Calculated properties

We ran LDA on InB4Sb5 (No. 44) and found that its atomic volume is 20.0 A^3/atom.

We ran HSE06 on YSc2AlN4 (No. 166) (biaxial ε∥ = +0.8%, (10-10) plane) and found that its atomic volume is 11.4 A^3/atom.

We ran optB88-vdW on ScGa2AlN4 (No. 115) (biaxial ε∥ = -1%, (110) plane) and found that its atomic volume is 12.0 A^3/atom.

When MoIr (No. 123) is calculated with optB88-vdW, the atomic volume is 15.1 A^3/atom. When MoIr (Pmma) is measured, the volume is 14.64 Å³/atom (diffraction).

When Ga2BiSbSe8 (No. 65) is calculated with MACE-MPA-0 (machine-learned potential), the atomic volume is 27.2 A^3/atom.

When Ba3Sr3Zn2 (No. 71) is calculated with GGA-PBEsol, the atomic volume is 41.9 A^3/atom.

When Ti2MoGa (P4/mmm) is calculated with WC, the atomic volume is 15.5 A^3/atom.

We ran HISS on Hf2GaC (No. 166) (under uniaxial strain of +0.75% in the [11-20] direction) and found that its atomic volume is 16.2 A^3/atom.